Computed values

formula	symmetry	case	theory	remark	result	expt.
HfPbSi4N8	P1	-	DFT-PBE	-	conduction-band effective mass 0.42 m_0	-
Au4O3S3 (100)	C2	17.1 Å thick film	DFT (LDA)	-	IP 6.0 eV	-
zincblende HfC	-	neutral interstitial Cu atom (Cu_i), supercell size: 32 atoms	DFT-r2SCAN	-	max. displacement of host atoms 0.117 Å	-
C49 TiSi2	Cmcm	-	DFT-PBEsol	-	mean density of states in a window of roughly ±0.4 eV centred on EF 0.282 states/eV per atom	-
RbMnBr3 (10-10)	P63/mmc	13.2 Å thick film	DFT-PBE	-	electron affinity χ 3.4 eV	-
Sc2GeSiO7	Cm	-	DFT-PBEsol	-	ε(0) 12	-
WSeS	C2/m	2D form, N = 3 layers	rev-vdW-DF2	-	theoretical Eg^dir 1.465 eV	WSeS (alloy, P63/mmc): optical gap 1.77 eV (1 layer, micro-photoluminescence peak)
6H-SiC	P63mc	-	WC	-	theoretical largest eigenvalue gap in the neighborhood of the Fermi level 1.944 eV; theoretical electronic gap between occupied and empty levels 1.944 eV	band gap 2.9 eV (6H, 298 K)
Ga2AlP3 (11-20)	P3m1	5.8 Å thick film	HSE06@PBE	-	electron affinity χ 4.9 eV	-
Si2N2O	Cmc21	Sb-for-Si substitution (Sb_Si), 1 in every 12 substituted	PBE+D3(BJ)	doubtful: it includes the strain energy of another functional's geometry	substitution energy 6.4 eV	-
SnGe9	R3m	-	GFN1-xTB (tight binding)	-	mean density of states in a window of roughly ±0.4 eV centred on EF 0.092 states/eV per atom	-
TiVC2	R-3m	-	DFT-PBE	-	E_form -0.7 eV atom⁻¹	-
NiClI	R3m	-	rev-vdW-DF2	-	theoretical band gap 0.0 eV	-
CoNiSi4 (100)	P4/nmm	7.5 Å thick film	DFT-PBE	doubtful: it includes the strain energy of another functional's geometry	surface energy per unit area 1.4 J/m^2	-
InTe	P63/mmc	Zn-for-In substitution (Zn_In), 1 in every 16 substituted	PBE+D3(BJ)	doubtful	substitution energy 0.3 eV	-
GeSb2Te4	R3m	2D form, N = 2 layers	DFT-HSE06	doubtful	electron affinity χ 4.1 eV	-
HfZr2Ti3H6	Pm	-	DFT-PBEsol	-	mean density of states in a window of roughly ±0.4 eV centred on EF 0.621 states/eV per atom	-
SnGe2S3Se3	P31m	-	PBE+D3(BJ)	-	volume 22 Å^3/atom	-
Sn3Si4Ge7	I-4m2	neutral Sn vacancy (site 2 of 2), 28-atom cell	DFT-PBE	-	mean radial displacement of the defect's first coordination shell (positive outward) -0.327 Å; max. displacement of host atoms 0.327 Å	-
HfPtBi	I4mm	-	DFT-PBE	-	lattice parameter a 3.415 Å; unit-cell edge length c 11.73 Å; density 14.15 g/cm3; mean nearest-neighbor separation 2.922 Å; minimum interatomic distance 2.733 Å	-
TiW2	C2/m	-	DFT-PBE	-	volume 16 Å^3/atom	-
Bi2InSbTe6	Cm	2D form, N = 2 layers	rSCAN	doubtful	electron affinity χ 4.6 eV	-
MnFePtNi	P4mm	(110) surface, 9.5 Å film	MACE-MPA-0 (machine-learned potential)	-	surface energy per unit area 1.9 J/m^2	-
MgPb3I8	P2/m	neutral interstitial H atom (H_i), 24 atoms per supercell, pure elements as reference	SevenNet-l3i5 (machine-learned potential)	doubtful: it includes the strain energy of another functional's geometry	E_f 1.6 eV	-